DFT results

tetragonal LaAg2Si2 (I4/mmm, tetragonal) by PBEsol+U => mean atomic volume 19.1 A^3/atom [experiment: volume 19.63 Å³/atom (diffraction)]
tetragonal Cs3KPt2H4 (P-4m2, tetragonal) by WC (remark: doubtful) => harmonic average of the effective mass of holes over crystal directions 3.784 mₑ
V4GeSn3 (P-43m) by DFT (r2SCAN) (remark: not the ground state) => mean atomic volume 29.1 A^3/atom
tetragonal Y3LiCu2 (P4/mmm, tetragonal), on the lattice of Y3PdCu2 by DFT (r2SCAN) => average nearest-neighbor distance 2.968 Å, average distance from the Li site to its 8 nearest neighbors 3.122 Å
Lu2PbI2 (R-3m), -2.25% biaxial strain in the (0001) plane, other dimensions held by r²SCAN+D3(BJ) => average nearest-neighbor distance 3.009 Å, distance from lead to the closest atom in its first coordination shell 2.953 Å, d_max from Pb to its first coordination shell 2.953 Å
rhombohedral Al5N3P2 (R3m, rhombohedral) by PET-MAD-S 1.6 (machine-learned potential) => mean atomic volume 13.8 A^3/atom
orthorhombic RbO (Immm, orthorhombic) by DFT (PBEsol) => calculated bandgap 1.82 eV
Pb2NiF6 (P-3) by rVV10 => ΘD (elastic) 262.6 K
rhombohedral GeSb3 (R-3m, rhombohedral) by DFT (LDA) (remark: doubtful: it includes the strain energy of another functional's geometry) => mixing energy relative to Sb and Ge in the R-3m structure 29.55 meV/atom
monoclinic LuSbO4 (C2/m, monoclinic) by DFT (PBEsol) => ΘD (elastic) 344.4 K
tetragonal ZnAl2HfN4 (I-42m, tetragonal) by DFT (PBEsol) (remark: doubtful) => harmonic average of the effective mass of holes over crystal directions 2.097 mₑ
orthorhombic CoSi (Pnma, orthorhombic) by rVV10 => calculated bandgap 0.00 eV
monoclinic CdIn2Te2Se2 (C2, monoclinic) by DFT (PBEsol) => mean atomic volume 31.5 A^3/atom
monoclinic Cs3KAu2AsP (Pm, monoclinic) by DFT (PBEsol) (remark: doubtful) => mean clamped-ion dielectric constant 7.479, long-wavelength refractive index n∞ averaged over polarisation directions 2.735
1T-NbTe2, -0.5% uniaxial strain along [1-100] by rev-vdW-DF2 => density of electronic states g(E) within roughly 0.2 eV on either side of the Fermi level 0.692 states/eV per atom, average Fermi velocity 4.194 10⁵ m/s, E(ε) − E(0) 0.182 meV/atom, σ (uniaxial, tension positive) -0.431 GPa
monoclinic Mg2SnGeO6 (C2/m, monoclinic) by DFT (PBEsol) => total (electronic + ionic) dielectric constant 19.4
Ca4MgTe5 (Immm), -1% biaxial strain in the (001) plane by hybrid DFT (HSE06) => calculated minimum direct band gap 2.610 eV
trigonal TiMoSi2C4 (P3m1, trigonal), at 8 GPa by hybrid DFT (HSE06) => density of electronic states g(E) within roughly 0.2 eV on either side of the Fermi level 0.134 states/eV per atom
monoclinic In4Se3S (Pm, monoclinic) by SevenNet-0+D3(BJ) (machine-learned potential) => heat of formation -0.52 eV per atom
chalcopyrite CuGaSe2, +2.25% biaxial strain in the (110) plane by DFT (LDA) => calculated bandgap 0.00 eV [experiment: unstrained CuGaSe2 (chalcopyrite, I-42d): band gap 1.68 eV (300 K)]
hexagonal LiBaBi (P6_3/mmc, hexagonal) by hybrid DFT (HSE06) => calculated minimum direct band gap 1.159 eV
monoclinic SnPbGe3Si3 (Pm, monoclinic), +2% biaxial strain in the (001) plane, other dimensions held by DFT (PBEsol) (remark: without LO-TO splitting) => highest optical phonon frequency at Γ 366 cm⁻¹
tetragonal Mo2Cu (I4/mmm, tetragonal) by WC => density of electronic states g(E) within roughly 0.2 eV on either side of the Fermi level 1.079 states/eV per atom, average Fermi velocity 2.643 10⁵ m/s
tetragonal PtS by DFT (PBEsol) (remark: without LO-TO splitting) => highest optical phonon frequency at Γ 475 cm⁻¹
orthorhombic TaHfSi (Fmmm, orthorhombic) by vdW-DF3-opt1 => heat of formation -0.64 eV per atom
cubic SrCa3Cu (Pm-3m, cubic) by DFT (r2SCAN) => heat of formation 0.00 eV per atom
trigonal BaScCu2Si2 (P-3m1, trigonal) by DFT (PBEsol) => mean atomic volume 19.4 A^3/atom
rhombohedral W2GaC (R3m, rhombohedral) by DFT (PBEsol) => density of electronic states g(E) within roughly 0.2 eV on either side of the Fermi level 0.614 states/eV per atom, average Fermi velocity 4.529 10⁵ m/s, G_Hill 87.91 GPa, modulus of elasticity (Hill average) 231.9 GPa, elastic stiffness c11 295.1 GPa, elastic stiffness c12 108.5 GPa
tetragonal GaAl4Sb5 (I-4m2, tetragonal) by optB86b-vdW => CBM effective mass 0.08 mₑ
BeCdO2 (I-42d), at 12 GPa by evGW0@r²SCAN => calculated bandgap 3.47 eV
dehydroxylated pyrophyllite (Al2Si4O11) (P-1, triclinic), -1.5% uniaxial strain along [010] by HSE06+D3(BJ) => calculated minimum direct band gap 6.177 eV, E(ε) − E(0) 1.414 meV/atom, σ (uniaxial, tension positive) -2.345 GPa
tetragonal Ti4NiPd (P4/mmm, tetragonal) by hybrid DFT (HSE06) => mean atomic volume 15.1 A^3/atom